{"compound": "triclinic PbSnAl₂Y₄Si₄", "space_group": "P1̄", "method": "GGA-PBEsol", "DOS within ~0.4 eV of EF [states/eV per atom]": 0.419, "mixing energy relative to Y₂AlSnSi₂ and Y₂AlPbSi₂ in the C2/m structure [meV atom⁻¹]": 2.020}
{"compound": "monoclinic ordered SnS₀.₂₅Se₁.₇₅", "space_group": "Pm", "method": "PBE+D3(BJ)", "CBM effective mass [m0]": 0.28}
{"compound": "orthorhombic barium titanate", "system": "neutral Oᵢ, supercell size: 30 atoms, reference: pure elements", "method": "GGA-PBEsol", "remark": "doubtful: it includes the strain energy of another functional's geometry", "formation energy E_f [eV]": 1.11}
{"compound": "orthorhombic TiAl (titanium aluminide)", "space_group": "Pmmm", "method": "GGA-PBEsol", "formation energy per atom [eV atom⁻¹]": -0.20, "experiment": "TiAl (P4/mmm): formation enthalpy = -70.2 kJ/mol, or -0.3638 eV/atom"}
{"compound": "orthorhombic FeMnP₂ (010) surface", "space_group": "Pmn2₁", "system": "t_film = 10.4 Å", "method": "GGA-PBEsol", "magnetic moment per atom [μB/atom]": 0.48}
{"compound": "Cd3SeTe2", "space_group": "P3m1", "system": "(11-20) surface, 9.2 Å film", "method": "HSE06@PBE", "calculated band-gap energy [eV]": 1.94}
{"compound": "Ca2N", "space_group": "R-3m", "system": "(11-20) surface, 8.9 Å film", "method": "GGA-PBEsol", "work function φ [eV]": 2.36, "experiment": "Ca2N (R-3m): work function = 2.6 eV (plane perpendicular to the anionic electron layer)"}
{"compound": "InGaN2", "space_group": "Pmn21", "method": "DFT-LDA", "V/N [Å³ per atom]": 13.0}
{"compound": "cubic Ce₇La", "space_group": "Fm3̄m", "method": "PW91", "remark": "doubtful: it includes the strain energy of another functional's geometry", "mixing enthalpy (reference states: Ce and La, both in space group Fm3̄m) [meV atom⁻¹]": 39.46}
{"compound": "Sn₃Te₂Se₄", "system": "nanosheet", "method": "r²SCAN", "conduction band minimum below the vacuum level [eV]": 5.30}
{"compound": "hexagonal TiS (titanium monosulfide)", "space_group": "P6̄m2", "method": "DFT-LDA", "remark": "doubtful: it includes the strain energy of another functional's geometry", "formation energy per atom [eV atom⁻¹]": -1.77, "experiment": "TiS (NiAs type, P63/mmc): formation enthalpy = -1.4093 eV/atom (298 K)"}
{"compound": "rhombohedral AlInO₃ (112̄0) surface", "space_group": "R3c", "system": "t_film = 5.2 Å", "method": "r²SCAN", "ionization energy [eV]": 6.62}